indium aluminum phosphide (InAlP2) [I-42d]
functional: HSEsol
lattice constant a: 5.647 Å
cell parameter along the c axis: 11.257 Å

Magnéli phase V5O9 [P-1]
functional: vdW-DF-cx
lattice constant a: 5.445 Å
unit cell dimension b: 6.990 Å
cell parameter along the c axis: 8.326 Å
unit-cell parameter α: 69.15 degrees
interaxial angle β: 75.23 degrees
γ: 70.87 degrees
experiment: a = 5.467, b = 7.007 Å (X-ray diffraction, on the paper's own axes)

cubic CsPbCl3 [Pm-3m]
functional: optB86b-vdW
lattice constant a: 5.644 Å
experiment: a = 5.605 Å (cubic)

monoclinic Cu2GeS3
functional: vdW-DF2
lattice constant a: 6.710 Å
unit cell dimension b: 11.702 Å
cell parameter along the c axis: 6.765 Å
interaxial angle β: 109.12 degrees
experiment: a = 5.3 Å (on the paper's own axes)

delafossite CuGaO2
functional: rVV10
lattice constant a: 3.034 Å
cell parameter along the c axis: 17.394 Å
experiment: a = 2.98, c = 17.1 Å (delafossite)

Cs3Cu2I5 [Pnma]
functional: revTPSS
remark: it relaxed far from the starting structure
lattice constant a: 10.291 Å
unit cell dimension b: 11.785 Å
cell parameter along the c axis: 14.454 Å
experiment: a = 10.147, b = 11.675, c = 14.386 Å (diffraction, on the paper's own axes)

paraelectric CsH2PO4
functional: revPBE+D3
lattice constant a: 4.953 Å
unit cell dimension b: 6.447 Å
cell parameter along the c axis: 7.888 Å
interaxial angle β: 107.31 degrees
experiment: a = 7.912, b = 6.383, c = 4.88 Å (X-ray diffraction, on the paper's own axes)

intermetallic TmAu3 [Pmmn]
functional: PBE
lattice constant a: 5.004 Å
unit cell dimension b: 6.117 Å
cell parameter along the c axis: 5.135 Å
experiment: a = 5.068, b = 6.03, c = 4.93 Å (diffraction, on the paper's own axes)

hexagonal HfB2
functional: PBEsol
lattice constant a: 3.128 Å
cell parameter along the c axis: 3.446 Å
experiment: a = 3.141 Å (hexagonal)

β-GaS
functional: PBEsol
lattice constant a: 3.570 Å
experiment: a = 3.585 Å (GaS type)

neodymium nickel boride (Nd3Ni13B2) [P6/mmm]
functional: r²SCAN+D3
lattice constant a: 4.967 Å
cell parameter along the c axis: 10.780 Å
experiment: a = 5.005, c = 10.904 Å (hexagonal, X-ray diffraction)

cubic Li2S
functional: r2SCAN
lattice constant a: 5.691 Å
experiment: a = 5.71 Å (fluorite, X-ray diffraction)

lawrencite (FeCl2) [R-3m]
functional: revTPSS
remark: it relaxed far from the starting structure
lattice constant a: 3.506 Å
cell parameter along the c axis: 22.305 Å
experiment: a = 3.593, c = 17.6 Å (CdCl2 type, 298 K)

B2 ScAg
functional: BLYP
lattice constant a: 3.482 Å
experiment: a = 3.412 Å (diffraction)

half-Heusler LuPtBi
functional: SCAN
lattice constant a: 6.567 Å
experiment: a = 6.578 Å (single crystal, X-ray diffraction)

orthorhombic CsPbBr3 [Pnma]
functional: PBE0
lattice constant a: 8.486 Å
unit cell dimension b: 11.831 Å
cell parameter along the c axis: 8.196 Å
experiment: a = 5.874 Å (perovskite, on the paper's own axes)

platinum silicide (Pt2Si) [I4/mmm]
functional: r2SCAN
lattice constant a: 3.945 Å
cell parameter along the c axis: 5.952 Å
experiment: a = 3.933, c = 5.91 Å (tetragonal)

potassium chloride (KCl)
functional: BEEF-vdW
lattice constant a: 6.436 Å
experiment: a = 6.23 Å

orthorhombic YF3 [Pnma]
functional: r2SCAN
lattice constant a: 6.378 Å
unit cell dimension b: 6.862 Å
cell parameter along the c axis: 4.375 Å
experiment: a = 6.367, b = 6.858, c = 4.393 Å (orthorhombic beta-YF3 type, 293 K, Pnma setting, X-ray diffraction, on the paper's own axes)

Zn4Si2O7(OH)2·H2O [Imm2]
functional: r²SCAN+rVV10
lattice constant a: 8.387 Å
unit cell dimension b: 10.699 Å
cell parameter along the c axis: 5.062 Å
experiment: a = 8.367, b = 10.73, c = 5.115 Å (diffraction, on the paper's own axes)

LiBaB9O15 [R-3c]
functional: optB86b-vdW
lattice constant a: 11.003 Å
cell parameter along the c axis: 17.139 Å
experiment: a = 10.982, c = 17.067 Å (diffraction)

Heusler Co2TiSn [Fm-3m]
functional: B3LYP
lattice constant a: 6.142 Å
experiment: a = 6.077 Å

KY(TeO3)2 [Pnma]
functional: B3LYP
lattice constant a: 14.008 Å
unit cell dimension b: 6.043 Å
cell parameter along the c axis: 9.007 Å
experiment: a = 13.563, b = 5.991, c = 8.56 Å (298 K, diffraction, on the paper's own axes)

1T-TiSe2
functional: rev-vdW-DF2
lattice constant a: 3.519 Å
cell parameter along the c axis: 6.000 Å
experiment: a = 3.536, c = 6.021 Å (powder X-ray diffraction)

cubic Laves phase ScIr2
functional: r²SCAN0
lattice constant a: 7.317 Å
experiment: a = 7.348 Å (C15)

KOH [P21/c]
functional: r2SCAN
lattice constant a: 5.612 Å
unit cell dimension b: 3.974 Å
cell parameter along the c axis: 7.856 Å
interaxial angle β: 110.87 degrees
experiment: a = 5.947 Å (77 K, neutron powder diffraction, on the paper's own axes)

omeiite (OsAs2) [Pnnm]
functional: r2SCAN
lattice constant a: 5.421 Å
cell parameter along the c axis: 3.043 Å
experiment: a = 5.412, b = 6.19, c = 3.013 Å (diffraction, on the paper's own axes)

magnetite (Fe3O4) [Fd-3m]
functional: optB88-vdW
lattice constant a: 8.358 Å
experiment: a = 8.381 Å (14 K, diffraction)

lithium barium gallium selenide (LiBa4Ga5Se12) [P-421c]
functional: B3LYP
lattice constant a: 14.010 Å
cell parameter along the c axis: 6.651 Å
experiment: a = 13.591, c = 6.515 Å (93 K, diffraction)

Ba3ThSe7 [Imm2]
functional: optB88-vdW
lattice constant a: 5.845 Å
unit cell dimension b: 12.520 Å
cell parameter along the c axis: 9.569 Å

barium manganese phosphide (BaMn2P2) [I4/mmm]
functional: r²SCANh
lattice constant a: 4.082 Å
cell parameter along the c axis: 13.163 Å
experiment: a = 4.037, c = 13.061 Å

claudetite I (As2O3)
functional: r2SCAN
lattice constant a: 4.579 Å
unit cell dimension b: 13.158 Å
cell parameter along the c axis: 6.827 Å
interaxial angle β: 127.62 degrees
experiment: a = 4.546, b = 13.001 Å (X-ray diffraction, on the paper's own axes)